Q: What does GGA-PBE give for the (11-20) face of molybdenum nitride MoN in P6<sub>3</sub>/mmc, No. 194 (slab thickness = 7.1 Å)?
A: The density of electronic states g(E) within roughly 0.2 eV on either side of the Fermi level is 0.592 states/eV per atom.

Q: What does GGA-PBE give for a neutral zirconium-on-tin antisite in zirconium tin selenide ZrSnSe<sub>4</sub> in Imma, No. 74 (supercell of 24 atoms)?
A: The mean outward displacement of first-shell atoms from the defect site is -0.054 Å and the maximum atomic displacement in the host lattice is 0.113 Å.

Task: estimate the GGA-PBEsol result for the (11-20) surface of Ca2NH in P-3m1 (10.4 Å film).
Answer: film thickness measured between the outermost atomic centers 8.500 Å and shortest interatomic distance 2.170 Å

In the lab, the (110) surface of GaAs (F-43m) shows an electron affinity of 4.07 eV (single crystal, (110) face, photoelectric threshold minus gap).
Q: What does rev-vdW-DF2 give for the (110) face of gallium arsenide GaAs (slab thickness = 12.1 Å)?
A: The electron affinity χ is 4.18 eV.

Q: What does GGA-PBEsol give for oxygen on the phosphorus site (next to 1 Al and 3 In) in InAl<sub>2</sub>P<sub>2</sub>As in P3m1, No. 156 (1 in every 8 substituted)?
A: The lattice parameter along the a axis is 3.973 Å, the cell length c is 9.694 Å, the average nearest-neighbor distance at the 4-coordinate dopant site is 2.217 Å and the relative variation of the volume per atom is -3.445 %.

Task: estimate the GGA-PBEsol result for the Cd<sub>5</sub>SeTe<sub>4</sub>(010) surface in R3m, No. 160 (slab thickness = 4.5 Å).
Answer: electron affinity χ 3.48 eV

Q: What does GGA-PBEsol give for oxygen on the fluorine site in wurtzite LiF in P6<sub>3</sub>mc, No. 186 (1 in every 18 substituted)?
A: The cell spin magnetic moment is 1 μB and the maximum local spin moment is 0.699 μB.

In the lab, ScP (Fm-3m) shows a formation enthalpy of -343 kJ/mol (298 K, Knudsen effusion at 1767-2209 K).
Task: estimate the GGA-PBE result for rock-salt ScP.
Answer: ΔH<sub>f</sub> -1.52 eV atom⁻¹

Task: estimate the LDA result for an atomically thin sheet of TiSSe in P6<sub>3</sub>mc, No. 186 (1L) (remark: doubtful: it includes the strain energy of another functional's geometry).
Answer: ΔH<sub>f</sub> -1.25 eV atom⁻¹

Q: What does PW91 give for the Li<sub>2</sub>TaSbO<sub>6</sub>(11-20) surface in R-3, No. 148 (slab thickness = 10.4 Å)?
A: The electron affinity χ is 4.91 eV.

Task: estimate the GGA-PBEsol result for a thin film exposing the (110) face of strontium calcium fluoride SrCa<sub>2</sub>F<sub>6</sub> (parent-cubic {111} orientation, with a thickness of about 10 Å).
Answer: theoretical minimum direct energy gap 6.548 eV

Task: estimate the PET-OMAD-S (machine-learned potential) result for Hf<sub>5</sub>CN<sub>4</sub> in I4/m, No. 87.
Answer: K<sub>0</sub> 262 GPa

Measurements on EuAu5 (P6/mmm) find an ordered moment of 7 μB (single crystal, for Eu, 2 K, saturation magnetisation).
Task: estimate the GGA-PBEsol result for intermetallic EuAu<sub>5</sub> in P6/mmm, No. 191.
Answer: maximum local spin moment 6.557 μB

Task: estimate the rev-vdW-DF2 result for SnGeSe<sub>4</sub> in P2/m, No. 10 (remark: doubtful).
Answer: density of electronic states g(E) within roughly 0.2 eV on either side of the Fermi level 0.163 states/eV per atom

Q: What does PET-OMAD-S (machine-learned potential) give for the cesium thallium indium iodide Cs<sub>4</sub>TlIn<sub>3</sub>I<sub>8</sub> in P-3m1, No. 164?
A: The K<sub>0</sub> is 13 GPa.

Task: estimate the PET-OMat-S (machine-learned potential) result for intermetallic MnCoFe<sub>5</sub>Ni in P4/mmm, No. 123.
Answer: K<sub>0</sub> 151 GPa

Q: What does GGA-PBE give for the (311) surface of Ni in Fm-3m (9.5 Å film)?
A: The net magnetization is 0.66 μ_B/atom.

Task: estimate the MACE-MPA-0 (machine-learned potential) result for TaWGe2Si2 in Amm2.
Answer: isotropic shear modulus μ (Hill approximation) 132.3 GPa, modulus of elasticity (Hill average) 322.3 GPa, isotropic Poisson ratio (VRH) 0.218, longitudinal wave velocity of the polycrystalline aggregate 5.873 km/s, transverse acoustic velocity v<sub>T</sub> in polycrystalline form 3.525 km/s and Θ<sub>D</sub> (elastic) 473.7 K

Task: estimate the SCAN result for a neutral aluminum monovacancy (site 1 of 3) in h-TiAl<sub>2</sub> (supercell of 36 atoms).
Answer: density of electronic states g(E) within roughly 0.4 eV on either side of the Fermi level 0.510 states/eV per atom

Q: What does GGA-PBEsol give for gallium on the aluminum site in chalcopyrite CuAlTe<sub>2</sub> (1 in every 8 substituted)?
A: The lattice parameter along the a axis is 6.003 Å, the cell length c is 11.93 Å, the average nearest-neighbor distance at the 4-coordinate dopant site is 2.644 Å and the relative variation of the volume per atom is -0.002 %.

Task: estimate the GGA-PBE result for the intermetallic NiAg<sub>2</sub>Cu<sub>2</sub>Al<sub>5</sub>(010) surface in Cm, No. 8 (slab thickness = 8.2 Å).
Answer: theoretical energy band gap 0.00 eV

Q: What does rev-vdW-DF2 give for an atomically thin sheet of r-BN (3 ML) (remark: doubtful)?
A: The valence band maximum below the vacuum level is 5.77 eV.

Q: What does HSE06@PBE give for the indium gallium telluride InGa<sub>3</sub>Te<sub>4</sub> in P3m1, No. 156?
A: The theoretical maximum gap around the Fermi energy is 0.677 eV and the theoretical highest occupied to lowest unoccupied eigenvalue gap is 0.677 eV.

Q: What does HSE give for the CdZn<sub>2</sub>SeTe<sub>2</sub>(11-20) surface in P3m1, No. 156 (slab thickness = 6.4 Å)?
A: The theoretical minimum direct energy gap is 2.601 eV.